DFT-PBEsol run on In2PbI6 (space group R3) (remark: doubtful) finished: average ε_∞ = 6.520, long-wavelength index of refraction (isotropic average) = 2.553
DFT-r2SCAN run on rhombohedral In₄NP₂As (space group #160) (remark: without LO-TO splitting) finished: highest Γ-point phonon frequency = 501 cm-1
DFT-HSE06 run on triclinic Ti₄CoIrAl₄ (space group #2) finished: DOS near E_F (about ±0.4 eV) = 0.411 states/eV per atom, spin polarization near the Fermi level = 7.32 %, highest spin moment of any atom = 1.794 μ_B
DFT-HSE06 run on hexagonal Sc₆RuP₂ (space group #189) finished: DOS near E_F (about ±0.2 eV) = 0.880 states/eV per atom
DFT-HSE06 run on Ta2NbN3 (space group P-62c) (remark: without LO-TO splitting) finished: highest Γ-point phonon frequency = 699 cm-1
DFT-PBEsol run on orthorhombic ZrGaInAl (space group #47) finished: intrinsic resistivity at 300 K = 18.4 μΩ cm
SevenNet-0+D3(BJ) (machine-learned potential) run on trigonal H₂AsPZrO₆ (space group #143) finished: Hill-averaged shear modulus G_H = 25.15 GPa, E_VRH = 57.01 GPa, ω_max(Γ) of the simulation cell = 2498 cm-1, excess enthalpy over a mechanical mixture of P3̄ H₂P₂ZrO₆ and P3̄ H₂As₂ZrO₆ = 2.334 meV atom⁻¹, isotropic Poisson ratio (VRH) = 0.133
DFT-HSE06 run on β-MnB finished: net magnetization = 1.55 μB per atom; vs expt.: saturation moment per atom = 0.915 μB (orthorhombic FeB-type, ceramic, 5 K, SQUID magnetic hysteresis)